Calculated properties

formula	space group	system	functional	remark	cell volume per atom [Å³ per atom]	measured
Ba$_{2}$O$_{6}$SnTi	P4/mmm	optimization started from an orthorhombic Pmmm cell	rigid-ion Morse (force field)	-	13.4	-
ordered Na$_{0.5}$Li$_{0.5}$NbO$_{3}$	R3	-	DFT (PBEsol)	-	11.3	-
Li4GeO4	Cmcm	-	rigid-ion Morse (force field)	-	9.8	volume 9.60 Å³/atom (diffraction)
Ba$_{2}$HfO$_{6}$Pb	P4/mmm	-	DFT (PBEsol)	-	15.0	-
rock-salt AgCl	Fm-3m	-	MS2	-	21.2	volume 21.33 Å³/atom (diffraction)
4H-SiC	P63mc	+1% biaxial strain in the (11-20) plane	GFN1-xTB (tight binding)	-	11.5	unstrained SiC (R3m): volume 10.35 Å³/atom (diffraction)
rhombohedral BiFeO3	R3c	-	DFT (PBE)	-	12.8	volume 12.46 Å³/atom (298 K, diffraction)
h-BN	P6$_{3}$/mmc	under uniaxial strain of +2% in the [11-20] direction	rev-vdW-DF2	-	9.1	unstrained BN (P63/mmc): volume 9.04 Å³/atom (diffraction)
ordered BaCuP$_{0.5}$Sb$_{0.5}$	P-6m2	-1% (0001) biaxial strain	PET-OMat-S (machine-learned potential)	-	26.4	-
ordered ZnS$_{0.5}$Se$_{0.5}$	P3m1	under uniaxial strain of +2% in the [11-20] direction	SevenNet-0 (machine-learned potential)	-	22.1	-
cubic AsIn	F-43m	-	PET-MAD-S 1.6 (machine-learned potential)	-	28.4	volume 27.79 Å³/atom (diffraction)
SnPbSeTe	P4/mmm	-3% uniaxial strain along [001]	DFT (LDA)	-	28.1	-
CGePb$_{2}$	P-4m2	-	rev-vdW-DF2	-	26.6	-
PbAlS2F	P4/mmm	-	revPBE	-	18.3	-
LaLiSb$_{2}$	P4/nmm	-0.75% (001) biaxial strain	DFT (PBEsol)	-	25.5	-
cubic AlSb	-	under uniaxial strain of -1% in the [111] direction	MACE-MPA-0 (machine-learned potential)	-	29.8	unstrained AlSb (F-43m): volume 28.86 Å³/atom (diffraction)
As$_{4}$Cr$_{3}$Ni	P-3m1	-	DFT (PBEsol)	-	14.8	-
O$_{2}$Si	C222$_{1}$	+2% (001) biaxial strain	DFT (PBEsol)	-	14.0	unstrained O2Si (C2221): volume 15.08 Å³/atom (diffraction)
ordered Sn$_{0.5}$Ge$_{0.25}$Si$_{0.25}$	Pmm2	+0.5% (001) biaxial strain	DFT (LDA)	-	27.0	-
NiPd	P4/nmm	-	PET-OMat-S (machine-learned potential)	-	13.1	-
ordered MoSi$_{0.5}$Ge$_{1.5}$	Pm	-	DFT (PBEsol)	-	15.1	-
NTiZr	Pmn2$_{1}$	-	DFT (PBEsol)	-	14.0	-
C$_{2}$SiW	P6$_{3}$mc	-2% (0001) biaxial strain	MACE-MPA-0 (machine-learned potential)	-	11.2	-
Mg2SSe	R-3m	-	PET-OMAD-S (machine-learned potential)	-	18.8	-
ordered Sr$_{0.875}$Ca$_{0.125}$SnO$_{3}$	Pm-3m	-	rigid-ion Morse (force field)	-	13.4	-
AgPd	P-6m2	-	DFT (r2SCAN)	-	16.0	-
ordered Sn$_{0.5}$Ge$_{0.5}$	Fmmm	+4.5% (001) biaxial strain	DFT (PBE)	-	24.6	-
GaInTe$_{3}$	P6$_{3}$/mmc	-	SevenNet-0 (machine-learned potential)	-	33.0	-
zinc-blende GaP	F-43m	at 4 GPa	DFT (PBE)	-	19.9	GaP (F-43m) at ambient pressure: volume 20.24 Å³/atom (diffraction)
AgW	Cmmm	-	PW91+SOC	doubtful: it relaxed to a cell whose proportions differ from the given one's by over 8%	16.8	-
ordered In$_{0.5}$Ga$_{1.5}$NAs	Pm	-	DFT (r2SCAN)	-	17.9	-
C14 Os$_{2}$Y	-	-1.5% (0001) biaxial strain	DFT (LDA)	-	17.1	-